Simulation summary

At the rigid-ion Morse (force field) level, orthorhombic Ba$_{2}$TiSnO$_{6}$ (barium titanium tin oxide) (space group Amm2) (remark: doubtful) shows an atomic volume of 13.4 Å^3/atom.

At the DFT (PBE) level, monoclinic K$_{2}$Na$_{3}$Ag$_{3}$Se$_{4}$ (potassium sodium silver selenide) (space group Cm) shows an E$_{f}$ of -0.75 eV/atom.

According to DFT (PBE), MgLa2TiO6 (space group P21/c) (at 3 GPa) has an atomic volume of 12.3 Å^3/atom. Experiment gives MgLa2TiO6 (P21/c) at ambient pressure a volume of 12.10 Å³/atom (diffraction).

According to r2SCAN0, InAlAsBi (space group Pmm2) (-2% biaxial strain in the (100) plane) has a calculated direct gap E$_{g}$,dir of 1.106 eV.

At the HSE06@PBE level, tetragonal K$_{2}$HgO$_{2}$ (potassium mercury oxide) (space group I4/mmm) (uniaxially strained by +1% along [110], zero transverse strain) shows a calculated energy band gap of 3.59 eV.

According to hybrid DFT (HSE06), tetragonal SrFeCO$_{2}$ (space group P4/mmm) (↑↓↑↓ spin stacking of (100) planes) has a net spin moment of 0.00 μB per atom.

According to hybrid DFT (HSE06), rhombohedral Al$_{2}$AsSb (space group R3m) (remark: doubtful: it includes the strain energy of another functional's geometry) has a relative energy vs. P-4m2 ordering of 6.759 meV per atom.

According to DFT (r2SCAN), C40 NbSi2 (space group P6222) has a K$_{0}$ of 184 GPa. Experiment gives NbSi2 (P6222) a bulk modulus of 191.5 GPa (single crystal, resonant ultrasound spectroscopy).